Simulation summary

Q: What does PBE give for an Al₅GaN₆(101̄0) slab in P31m, No. 157 (d_slab = 14.1 Å)?
A: The calculated E_g is 2.88 eV.

Q: What does WC give for the (11-20) surface of InGaSb2 in P3m1 (8.9 Å film)?
A: The calculated E_g is 0.97 eV.
As measured, bulk Ga0.5In0.5Sb (alloy, F-43m) has a band gap of 0.43 eV.

Q: What does r²SCAN give for a NaRbF₂(110) slab in P4/mmm, No. 123 (d_slab = 5.3 Å)?
A: The calculated E_g is 5.19 eV.

Q: What does HSE03 give for a TaAlO₄(001) slab in C2/m, No. 12 (d_slab = 6.1 Å)?
A: The calculated E_g is 5.76 eV.

Q: What does LDA give for Ge₂Bi₂Te₅ in Cm, No. 8 (remark: doubtful)?
A: The calculated E_g is 0.27 eV.

Task: estimate the PBEsol result for a SnCuAg₂(100) slab in Pmmn, No. 59 (d_slab = 9.4 Å).
Answer: calculated E_g 0.00 eV

Q: What does HSE06 give for an antifluorite Li₂Se(111) slab (d_slab = 10.3 Å)?
A: The calculated E_g is 4.02 eV.

Q: What does vdW-DF2 give for a Ta₂TiSi₆(001) slab in C222, No. 21 (d_slab = 6.6 Å)?
A: The calculated E_g is 0.00 eV.

Q: What does HSEsol give for a BaH₂(001) slab in Pnma, No. 62 (d_slab = 11.6 Å)?
A: The calculated E_g is 3.41 eV.

Task: estimate the PBEsol result for an α-Ti(112̄0) slab in P6₃/mmc, No. 194 (d_slab = 10.3 Å).
Answer: calculated E_g 0.00 eV
As measured, bulk Ti (P63/mmc) has a band gap of 0 eV (a metal, no gap).

Task: estimate the PBE0 result for TiHfO₄ in P2/c, No. 13.
Answer: calculated E_g 5.15 eV
In experiments on TiHfO4 (orthorhombic, Pbcn), the optical gap is 3.42 eV (nanostructure, nanocrystalline sputtered film, allowed indirect transition, optical transmission).

Task: estimate the r²SCAN result for a L10 CuNi(110) slab (d_slab = 14.2 Å).
Answer: calculated E_g 0.00 eV

Q: What does PBEsol give for a hexagonal GaInO₃(101̄0) slab (d_slab = 5.7 Å)?
A: The calculated E_g is 1.21 eV.
In experiments on bulk GaInO3 (β-Ga2O3 type, C2/m), the band gap is 3.3 eV (approximate).

Q: What does PBEsol give for ZnScInO₄ in R3m, No. 160?
A: The calculated E_g is 1.83 eV.

Task: estimate the PBEsol result for Nb₆SrBaO₁₂ in R3m, No. 160.
Answer: calculated E_g 0.00 eV

Task: estimate the LDA result for a chalcopyrite InCuTe₂(110) slab (d_slab = 6.5 Å).
Answer: calculated E_g 0.26 eV
As measured, bulk InCuTe2 (I-42d) has a band gap of 0.95 eV.

Task: estimate the PW91 result for a SnSi₅(112̄0) slab in P3m1, No. 156 (8.0 Å film with H-terminated surfaces).
Answer: calculated E_g 1.21 eV

Task: estimate the HSE06@PBE result for SnIn₂Cd₃O₈ in Cm, No. 8.
Answer: calculated E_g 1.66 eV

Task: estimate the GLLB-SC result for Ga₂SeS in R3m, No. 160.
Answer: calculated E_g 1.98 eV

Task: estimate the LDA result for the (10-10) surface of hexagonal diamond Si in P63/mmc (10.0 Å film, hydrogen-capped).
Answer: calculated E_g 0.82 eV
Measurements on bulk Si (4H, P63/mmc) find an optical gap of 1.2 eV (single crystal).

Q: What does LDA give for WThB₄ in Cmmm, No. 65?
A: The calculated E_g is 0.00 eV.

Q: What does r2SCAN+D3(BJ)-ATM give for antiferrodistortive TiSrO₃?
A: The calculated E_g is 2.32 eV.
In experiments on it, the band gap is 3.26 eV (perovskite, single crystal, 3 K, optical absorption).

Task: estimate the HSE06 result for a Cs₂GeCl₆(111) slab in Fm3̄m, No. 225 (d_slab = 5.9 Å).
Answer: calculated E_g 3.87 eV

Task: estimate the SCAN result for a half-Heusler FeTaSb(110) slab in F4̄3m, No. 216 (d_slab = 14.7 Å) (remark: doubtful).
Answer: calculated E_g 0.00 eV
In the lab, bulk FeTaSb (F-43m) shows a band gap of 0.53 eV (room-temperature FTIR reflectance).

Q: What does revPBE give for a Ga₂TaScAs₂(110) slab in F222, No. 22 (d_slab = 4.4 Å)?
A: The calculated E_g is 0.00 eV.

Task: estimate the HSE06+D3(BJ) result for Zn₄Se₂STe in Pmm2, No. 25.
Answer: calculated E_g 2.01 eV

Q: What does PBE+D2 give for Al₃Ga₅N₃Sb₄As in P3m1, No. 156?
A: The calculated E_g is 0.00 eV.

Task: estimate the PBEsol result for TiVSi₄ in C2/m, No. 12.
Answer: calculated E_g 0.00 eV

Q: What does WC give for GaIn₂P₃ in Imm2, No. 44?
A: The calculated E_g is 0.79 eV.

Task: estimate the HSE06@PBE result for the (11-20) surface of Cd2SeTe in P3m1 (11.1 Å film).
Answer: calculated E_g 1.97 eV

Q: What does PBE0@PBE give for an AlNO₄(100) slab in I4̄, No. 82 (d_slab = 4.6 Å)?
A: The calculated E_g is 5.77 eV.

Task: estimate the HSE06 result for a VAlO₄(100) slab in I4̄m2, No. 119 (d_slab = 7.4 Å).
Answer: calculated E_g 2.73 eV